DFT results

Nb6Si5 in C2/c, #15, neutral silicon monovacancy (next to 8 Nb and 2 Si), 44-atom host supercell by r²SCAN => average outward breathing displacement of the defect's nearest neighbours -0.015 angstrom, maximum atomic displacement in the host lattice 0.135 angstrom
Ga4BNP4 in Cm, #8 by r2SCAN+D3(BJ)-ATM => electron band mass 0.39 m_e
Cr5Al(101) surface in P4/mmm, #123, 10.9 Å thick by BLYP (remark: doubtful) => work function φ 3.1 eV
ScZrS3 in P-6c2, #188 by SevenNet-0 (machine-learned potential) => bulk modulus B 34 GPa
YSc2N3 in Pmmn, Al substituting for Sc (site 1 of 2), 1 in 8 by PET-OMAD-S+D3(BJ) (machine-learned potential) => energy of substitution 2.5 eV
Ba2HgAsBi in Cc by HSE => computed E_gap (HOMO-LUMO) 0.018 eV
SrSn2Se3 in P-3m1, (10-10) surface, 7.4 Å film by HSEsol => IP 5.2 eV
NaO (sodium peroxide) in P63/mmc, #194 by GGA-PBEsol (remark: doubtful) => hole effective mass (harmonic mean over directions) 1.948 m_e
RuPb3O6 in Cmc21, #36, neutral oxygen monovacancy (site 1 of 4), 40-atom host supercell by rVV10 => largest atomic spin magnetic moment 0.976 Bohr magnetons
Sc4IrRh3Pt4Zn4 in P-43m, #215 by r²SCAN => ρ_calc 11.70 g cm⁻³, average distance from each atom to its closest neighbor 2.704 angstrom, lattice parameter along the a axis 6.253 angstrom, mean nearest-neighbour (NN) distance of rhodium for a coordination number of 8 2.707 angstrom, mean nearest-neighbour (NN) distance of iridium for a coordination number of 8 2.710 angstrom
RbNbS3(010) surface in Cmc21, #36, 6.1 Å thick by GGA-PBEsol => computed band gap 0.2 eV
Fe6Ga2Al in C2/m by GGA-PBEsol => net magnetization 1.5 μ_B/atom
Mg3Nb6O11 in P-3m1, Be substituting for Mg (4-fold site), 1 in 9 by r²SCAN => energy of substitution 1.4 eV
In3Al2N4As(11-20) surface in R3m, #160, 3.5 Å thick by GGA-PBEsol => conduction band minimum below the vacuum level 4.0 eV
SnAt2 in P63mc, #186 by r²SCAN => hole effective mass (harmonic mean over directions) 0.463 m_e
GaAl2PSb2 in P3m1, In substituting for Al (next to 4 Sb), 1 in 18 by HSE12s => computed E_gap (HOMO-LUMO) 0.160 eV
PtNi3Cu2Al4(11-20) surface in P3m1, #156, 6.0 Å thick by HSE => DOS within ~0.2 eV of EF 0.372 states/eV per atom
SrNiCu2(11-20) surface in R3m, #160, 6.2 Å thick by MS1 (remark: doubtful: it includes the strain energy of another functional's geometry) => γ_surf 1.1 J m-2
Ba2ZnS3 in Pnma, neutral Ba vacancy (10-fold site), 48-atom cell, from the pure elements by PET-OMat-S (machine-learned potential) => formation energy 6.3 eV
Ta2SnO6(010) surface in C2/m, #12, 7.7 Å thick by mBEEF (remark: doubtful: it includes the strain energy of another functional's geometry) => γ_surf 0.5 J m-2
Ba5P4(001) surface in Cmce, #64, 12.5 Å thick by r²SCAN => γ_surf 0.4 J m-2
MgLaAgIn(110) surface in F-43m, #216, 7.7 Å thick by HSE => work function φ 3.5 eV
NiAs-type AuSn, substitutional zirconium on the tin site, 1 of 16 replaced by DFT-LDA => DOS within ~0.4 eV of EF 0.424 states/eV per atom
Mg5Ag6Al in C2/m, #12, neutral magnesium monovacancy (site 1 of 3), pure-element reservoirs, 24-atom supercell by GGA-PBEsol => formation energy 1.4 eV
La6NO5 in C2/m, neutral O vacancy (site 1 of 3), 36-atom cell by GGA-PBEsol => DOS within ~0.4 eV of EF 0.498 states/eV per atom
WPtNi2(100) surface in I-4m2, #119, 7.3 Å thick by vdW-DF-C09 (remark: doubtful: it includes the strain energy of another functional's geometry) => γ_surf 3.3 J m-2
RbCsAu4AsP in F222, #22 by r2SCAN+rVV10 => median energy of optical excitations 2.479 eV, mixing enthalpy with respect to I-4m2 RbCsAu4P2 and I-4m2 RbCsAu4As2 0.405 meV/atom
Ga2Al5P4Sb3 in R3m, #160 by GGA-PBEsol => bulk modulus B 67 GPa
titanium dioxide-II in Pbcn, #60, substitutional hafnium on the titanium site, 1 of 16 replaced by HSE12 => computed widest gap in the density of states around EF 4.829 eV, computed E_gap (HOMO-LUMO) 4.829 eV; vs experiment: TiO2 (Pbcn): band gap 3.18 eV (powder, nanostructure, valence-loss EELS and UV-VIS diffuse reflectance)
Au2Zn2In in I4/mmm, #139, substitutional tin on the indium site, 1 of 5 replaced by GGA-PBEsol => DOS within ~0.4 eV of EF 0.301 states/eV per atom
YScPt2 in Fm-3m, (110) surface, 9.5 Å film by HSEsol => DOS within ~0.2 eV of EF 0.470 states/eV per atom
delafossite YCuO2 in R-3m, #166 by PBE0-1/3 => computed widest gap in the density of states around EF 5.615 eV, computed E_gap (HOMO-LUMO) 5.615 eV; vs experiment: YCuO2 (phase not stated): optical gap 3.5 eV